DFT results

crystal; space group; system; theory; result; measured
BaMgIn; P4/nmm; -; r2SCAN; volume 34 Å³/atom; -
NaCuAl2S4; Pc; -; r2SCAN; "density 2.71 g/cm³; formation energy with respect to competing phases 40 meV per atom; cohesion energy 4.15 eV/atom"; -
AgHgVO4; Fdd2; -; r2SCAN; volume 15 Å³/atom; AgHgVO4 (C2): volume = 14.04 Å³/atom (293 K, diffraction)
La3GaN; Cmcm; -; r2SCAN; "density 6.41 g/cm³; cohesion energy 4.78 eV/atom; density of states at the Fermi energy 0.684 per eV per atom"; -
tungsten trioxide; R3c; -; r²SCAN+U; E_form -2.2 eV/atom; WO3 (yellow, P21/c): formation enthalpy = -2.18 eV/atom (298 K)
Rb2NbO3; C2/m; -; r2SCAN; volume 18 Å³/atom; -
Sr2TeSe; R-3m; -; HSE06; calculated band-gap energy 2.5 eV; -
CaZnO2; Pnma; -; r2SCAN; magnetization M 0.0 μ_B/atom; -
manganese gallium nitride; Pm-3m; -; r2SCAN; "stabilisation energy of non-collinear magnetic order with respect to the lowest-energy collinear order 44.2 meV per magnetic atom; stabilisation energy of non-collinear magnetic order at fixed crystal structure 56.5 meV per magnetic atom; E(lowest coplanar or collinear) − E(noncoplanar) 0.0 meV per magnetic atom; E(trial's own order) − E(lowest order found, collinear or not) 72.9 meV per magnetic atom; relative spin angle θ for the closest neighbors that are not collinear 120 degrees; net moment per magnetic atom from an unconstrained noncollinear calculation 0.00 Bohr magnetons"; -
CoIr2; P63/mmc; (10-11)-oriented surface; LDA; γ_surf 3.1 J/m²; -
BaTi8Sn7O24; R3; -; r2SCAN; magnetization M 0.0 μ_B/atom; -
Sc4Ge7Cl; Cmcm; -; PBEsol; E_form -0.8 eV/atom; -